{"compound": "rhombohedral Sb2S2Te", "space_group": "R3m, rhombohedral", "method": "r2SCAN+rVV10", "hole effective mass (harmonic mean over directions) [m₀]": 0.308}
{"compound": "tetragonal Al4Cu2Rh", "space_group": "I4/mmm, tetragonal", "method": "LDA", "volume [Å^3/atom]": 14.1}
{"compound": "tetragonal Co2CaSi2", "space_group": "I4/mmm, tetragonal", "method": "r2SCAN", "unit-cell edge length a [Å]": 3.866, "c-axis length [Å]": 9.881, "ρ_calc [g/cm^3]": 4.816, "average nearest-neighbor distance [Å]": 2.406, "shortest Co nearest-neighbour distance [Å]": 2.249, "longest Co bond length in the first coordination shell [Å]": 2.249, "experimental value": "a = 3.92, c = 9.92 Å"}
{"compound": "rhombohedral Ge4TeSe3", "space_group": "R3m, rhombohedral", "method": "PBEsol", "elastic Debye temperature θ_D [K]": 257.9}
{"compound": "Zn5SeTe4", "space_group": "Imm2", "method": "SCAN+rVV10", "heat of formation [eV atom⁻¹]": -0.50}
{"compound": "rhombohedral TlNaTe2", "space_group": "R-3m, rhombohedral", "method": "PBEsol", "near-Fermi-level density of states (DOS, window half-width ≈ 0.2 eV) [states/eV per atom]": 0.481, "average Fermi velocity [10⁵ m/s]": 3.793}
{"compound": "monoclinic In4SiGe3P4", "space_group": "Cm, monoclinic", "method": "r2SCAN", "ρ_calc [g/cm^3]": 4.668, "average nearest-neighbor distance [Å]": 2.465, "unit-cell edge length a [Å]": 20.47, "cell parameter along the b axis [Å]": 4.093, "c-axis length [Å]": 7.088, "conventional-cell β [deg]": 96.63}
{"compound": "cubic CaGeF6", "space_group": "Fm-3m, cubic", "method": "vdW-DF2", "remark": "doubtful", "hole effective mass (harmonic mean over directions) [m₀]": 4.594}
{"compound": "In4AuSb2As3", "space_group": "Imm2", "method": "MACE-MPA-0 (machine-learned potential)", "volume [Å^3/atom]": 31.0}
{"compound": "BaCaSe2O6", "space_group": "R-3", "method": "r2SCAN", "computed minimum direct band gap [eV]": 4.935}
{"compound": "tetragonal InLaLi2O4", "space_group": "I-42m, tetragonal", "method": "PBEsol", "bulk modulus [GPa]": 93}
{"compound": "tetragonal magnesium boron nitride", "space_group": "P4/mmm, tetragonal", "method": "r2SCAN", "electron effective mass [m₀]": 0.30}